Computed values

Compound & Space group & Case & experiment & Functional & Remark & Result \\
\hline
ScGaAl2N4 & P2/m & - & - & HSE06+BSE & - & index of refraction at 589 nm (excitons included) 2.667 \\
Mg3Hg2Se5 & R3m & - & - & r2SCAN & - & volumetric mass density 5.235 g cm⁻³; nearest-neighbor distance averaged over all atoms 2.598 Å; a 4.284 Å; unit-cell parameter c 52.03 Å; mean distance d$_{avg}$ of the 4 nearest atoms from the Mg site 2.588 Å \\
palladium cobaltate & R$\bar{3}$m & on the lattice of RhPdO2 & unstrained CoPdO2 (R-3m): resistivity = 1070 μΩ cm (single crystal, along c, 300 K); unstrained CoPdO2 (R-3m): resistivity = 3.05 μΩ cm (in the basal plane, 295 K, ion-beam-patterned bars) & PBEsol & - & phonon contribution to the basal-plane electrical resistivity at 300 K 11.49 uOhm cm; 300 K lattice-scattering resistivity along c 172.8 uOhm cm; electron-phonon coupling parameter 0.114; electronic mean free path ℓ at 300 K 13.23 nm \\
MnSiO3 & R-3 & - & - & r2SCAN & doubtful & orientationally averaged effective hole mass (harmonic average) 4.488 m_0 \\
Ca$_{3}$MgAsSe$_{2}$Cl & Immm & - & - & MVS & doubtful & electron effective mass m* 0.42 m_0 \\
IrCu$_{3}$Ag$_{2}$ intermetallic & P$\bar{3}$m1 & - & - & PBEsol & - & lowest Γ-point phonon frequency excluding acoustic modes (imaginary reported as negative) 44.37 cm-1 \\
zirconium molybdenum sulfide ZrMoS$_{4}$ & Pmmn & +3.6% uniaxial strain along [100] & - & r2SCAN+D3(BJ) & - & lowest Γ-point phonon frequency excluding acoustic modes (imaginary reported as negative) 27.20 cm-1 \\
Au$_{4}$BP & P4/mmm & - & - & LDA & - & E$_{form}$ 0.42 eV per atom \\